DFT results

Within hybrid DFT (HSE06), wolframite-type ScNbO<sub>4</sub> (space group P2/c) (+1% axial strain in the [001] direction) is found to have a volume of 12 Å³ per atom. Sc<sub>3</sub>Zn<sub>2</sub>Ga (space group P-3m1) was studied in BLYP (remark: doubtful: it includes the strain energy of another functional's geometry), where its energy of formation equals -0.5 eV per atom. Within HSE06+D3, LaHI<sub>2</sub> (space group R3m) is found to have a calculated band gap of 4.1 eV. Within r2SCAN-L, NbRuRhPt (space group Pmmm) is found to have an energy of formation of -0.5 eV per atom. Within hybrid DFT (HSE06), SrPdAuSi<sub>2</sub> (space group I-4m2) (+1.2% axial strain in the [110] direction) (remark: doubtful: the k-mesh, or the interpolation on it, may be too coarse) is found to have an energy relative to the unstrained cell of 0.830 meV/atom and a uniaxial stress, positive in tension of 1.185 GPa. iridarsenite (IrAs<sub>2</sub>) (space group P2<sub>1</sub>/c) was studied in DFT (LDA), where its volume equals 17 Å³ per atom. Measurements on it find a volume of 17.34 Å³/atom (diffraction). LaFBrI (space group R3m) was studied in r2SCAN+D3(BJ) (remark: without LO-TO splitting), where its top optical phonon equals 287 cm⁻¹. Within DFT (r2SCAN), Ga<sub>2</sub>TaAsO<sub>8</sub> (space group Cmmm) (-2.4% (010) biaxial strain) (remark: without LO-TO splitting) is found to have a top optical phonon of 966 cm⁻¹. Li2PdSb (space group F-43m) was studied in PET-OMAD-S (machine-learned potential), where its volume equals 16 Å³ per atom. TaTiCo<sub>4</sub>Al<sub>4</sub> (space group Cmmm) was studied in DFT (r2SCAN), where its density of states within about 0.4 eV of the Fermi level equals 0.657 states/eV per atom, its spin polarisation near the Fermi level equals -40.87 %, its highest zone-centre vibration of the computed cell equals 347.6 cm⁻¹, its largest spin moment on one atom equals 1.731 μB and its energy of mixing from TiCo2Al2 and TaCo2Al2 in the I4/mmm structure equals -9.771 meV/atom. Within PET-OMAD-S (machine-learned potential), InAl<sub>2</sub>SbAs<sub>2</sub> (space group Immm) is found to have a volume of 21 Å³ per atom. Within HSE03, Te (space group P3121) (+4.5% shear strain between [0001] and [1-100]) is found to have a calculated band gap of 0.6 eV. In the lab, unstrained Te (P3121) shows a band gap of 0.33 eV (298 K). TiN (+2.4% (111) biaxial strain) was studied in DFT (PBEsol), where its resistivity from phonons at 300 K (in the basal plane) equals 17.32 μΩ cm, its resistivity from phonons at 300 K (along c) equals 15.75 μΩ cm, its electron-phonon coupling constant λ equals 0.730 and its electrons' mean free path at 300 K equals 3.764 nm. As measured, unstrained TiN (Fm-3m) has a resistivity of 25 μΩ cm (bulk). As measured, unstrained TiN (rock-salt, Fm-3m) has a resistivity of 25 μΩ cm. Within hybrid DFT (HSE06), Ru4RhAg (space group P-6m2) is found to have a calculated band gap of 0.0 eV. Within DFT (r2SCAN), Ag<sub>4</sub>Al<sub>3</sub> (space group Immm) (biaxially strained by +2% in the (001) plane, cell otherwise fixed) is found to have a mean distance to the nearest neighbour of 2.759 Å, a shortest distance from Ag to its first shell of neighbours of 2.725 Å and a longest distance from Ag to its first shell of neighbours of 3.035 Å. HfNb (space group Fd-3m) was studied in rev-vdW-DF2, where its density of states within about 0.2 eV of the Fermi level equals 1.640 states/eV per atom and its mean Fermi velocity equals 4.212 10⁵ m/s.